DFT results

At the r2SCAN+D4 level, AsTeI (P21/m) shows a volume of 33.4 Å³ per atom.
At the HSE06 defect energies in mass action level, Al-doped 4H-SiC (N_Al = 10^17.7 cm⁻³, T_growth = 1500 °C, anion share = 1) shows a log10 of the holes per cm³ of 16.84, a log10 of the solubility per cm³ of 19.28 and a supersaturation of -1.06 eV.
At the r2SCAN-D4 level, ZIF-type Zn MOF with linker position 2 occupied by H and both 4 and 5 by Br shows a largest sphere that fits of 8.61 Å.
According to r2SCAN meta-GGA, Lu2HgS4 (P-1, No. 2) has a volume of 25.6 Å³ per atom.
According to VASP (PBE), Bi in Si(001) under Br at Δμ = −0.1 eV has a surface energy of 0.376 J/m², a clearing potential of -0.938 eV, a distance to a phase boundary of 0.80 eV and a segregation energy of -1.85 eV.
According to r2SCAN meta-GGA, a DyBi3O6(10-10) slab (R-3, No. 148) (remark: perhaps lowered by a distortion) has a surface energy of 0.38 J/m².
According to r2SCAN meta-GGA, a BaNiSn3(100) slab (I4mm, No. 107) (spin-restricted) has a work function of 3.61 eV.
According to r2SCAN meta-GGA, ellisite (Tl3AsS3) (R3m, No. 160) has a volume of 27.7 Å³ per atom. As measured, it has a volume of 26.41 Å³/atom (diffraction).
At the vdW-DF-cx level, Li2PdCl6 (C2/m, No. 12) shows a volume of 23.3 Å³ per atom.
According to our DFT code (PBEsol), HfO2: polar orthorhombic HfO2 with 4 C and 1 N added, and 3 O removed, in charge state +1, structure 4e99d0 has an energy from the start of 0.04 eV.
According to r2SCAN meta-GGA, Ru2GaGe (P21) has a formation energy of -0.28 eV per atom.
According to VASP (PBEsol), Be-doped BAs (10^19.67 cm⁻³) grown at 875 °C with an anion share of 0.6 has a log10 of the holes per cm³ of 19.67, an acceptor level of 0.0454 eV and a supersaturation of -0.0741 eV.